strontium digallide (#191) was studied in MACE-MPA-0 (machine-learned potential), where its shear modulus (Hill average) equals 31.58 GPa, its Young's modulus (Hill average) equals 75.67 GPa, its elastic constant C11 equals 100.5 GPa, its elastic constant C12 equals 23.27 GPa, its elastic constant C13 equals 19.84 GPa and its elastic constant C33 equals 60.39 GPa.
orthorhombic magnesium silicon nitride (#33) ((010) plane strained biaxially by +1.2%) was studied in PBEsol (remark: without LO-TO splitting), where its highest zone-center phonon frequency equals 932 cm-1. Experiment gives unstrained MgSiN2 (wurtzite-derived orthorhombic, Pna21) a highest zone-centre phonon of 1026 cm⁻¹ (powder, Raman).
Within PBEsol, ordered Hg0.25Mg0.75S0.5Se0.5 (#156) is found to have a formation energy of -1.01 eV/atom.
Within r2SCAN, boron phosphide (#187) is found to have a formation energy of 0.98 eV/atom. As measured, BP (cubic, F-43m) has a formation enthalpy of -29 kcal/mol (295 K, from violet phosphorus).